## holmium aluminum garnet (Ho₃Al₅O₁₂)
HSE06 results
mean atomic volume: 10.7 Å3/atom

## zircon-type TmVO₄
r2SCAN results
mean atomic volume: 12.8 Å3/atom
expt.: volume 12.66 Å³/atom (diffraction)

## Zn12Ti23SnO60 (space group Cm)
r2SCAN results
mean atomic volume: 13.3 Å3/atom

## PrMg₅ (space group P6/mmm)
r2SCAN results
mean atomic volume: 25.7 Å3/atom

## Ta2NbB2 (space group P4/mbm)
r2SCAN results
mean atomic volume: 12.6 Å3/atom

## Ta₆MoFe (space group I4/mmm)
r2SCAN results
mean atomic volume: 16.8 Å3/atom

## rhombohedral Bi₂Se₃ (space group R3̄m)
optB86b-vdW results
mean atomic volume: 29.0 Å3/atom
expt.: volume 28.38 Å³/atom (diffraction)

## Mg₂₇PoSe₂₆ (space group Fm3̄m)
r2SCAN results
mean atomic volume: 20.8 Å3/atom

## CaLaZn₄ (space group Imm2)
r2SCAN+rVV10 results
mean atomic volume: 21.2 Å3/atom

## RhHf₆Mo₁₁O₄₈ (space group Cm)
r2SCAN+rVV10 results
mean atomic volume: 15.0 Å3/atom

## CaMg₂Rh (space group Pnma)
r2SCAN results
mean atomic volume: 21.8 Å3/atom

## W44Mo20O (space group Cm), no spin
r2SCAN results
mean atomic volume: 15.7 Å3/atom

## SrAl₂Te₄ (space group I422)
r2SCAN+rVV10 results
mean atomic volume: 33.0 Å3/atom

## Mo₄Ni₂N (space group Fd3̄m)
r2SCAN results
mean atomic volume: 12.5 Å3/atom

## Ag₈Al₇BO₁₆ (space group P3̄m1)
HSE06 results
mean atomic volume: 10.7 Å3/atom

## CrTa11N12 (space group R32), no spin
r2SCAN results
mean atomic volume: 10.6 Å3/atom

## CrZrTe₄ (space group P2/m)
r2SCAN+rVV10 results
mean atomic volume: 28.6 Å3/atom

## spinel MgGa₂O₄
r2SCAN results
mean atomic volume: 10.4 Å3/atom

## ZrTi₃Ge₂ (space group I4mm)
r2SCAN results
mean atomic volume: 17.4 Å3/atom

## ScVO₄ (space group P2/c)
r2SCAN results
mean atomic volume: 10.2 Å3/atom
expt.: ScVO4 (I41/amd): volume 11.72 Å³/atom (diffraction)

## NbRe (space group Cmmm)
r2SCAN results
mean atomic volume: 16.1 Å3/atom

## CaB₂C₆ (space group P6/mmm)
HSE06 results
mean atomic volume: 11.5 Å3/atom

## Dy4Cd (space group I4/mmm)
r2SCAN results
mean atomic volume: 29.3 Å3/atom

## NdGaSb₂ (space group I4̄2d)
r2SCAN+rVV10 results
mean atomic volume: 26.4 Å3/atom

## CsNa₂PS₄ (space group I4̄2m)
r2SCAN results
mean atomic volume: 27.3 Å3/atom

## Ti4Fe2As3 (space group Amm2), no spin
r2SCAN results
mean atomic volume: 14.2 Å3/atom

## Gd(SH)S (space group P21/c)
r2SCAN+rVV10 results
mean atomic volume: 19.7 Å3/atom

## PbTiO₃ (space group Amm2)
r2SCAN results
mean atomic volume: 12.6 Å3/atom
expt.: PbTiO3 (P4mm): volume 12.66 Å³/atom (90 K, diffraction)

## Tl₄Nb₄O₁₃ (space group Pmma)
r2SCAN results
mean atomic volume: 14.3 Å3/atom

## HAsO₂ (space group Pna2₁)
HSE06 results
mean atomic volume: 17.4 Å3/atom

## BiPt₂Te₃ (space group P3̄m1)
r2SCAN results
mean atomic volume: 26.0 Å3/atom

## BiSbS₃ (space group Pnma)
HSE06+D3 results
mean atomic volume: 23.3 Å3/atom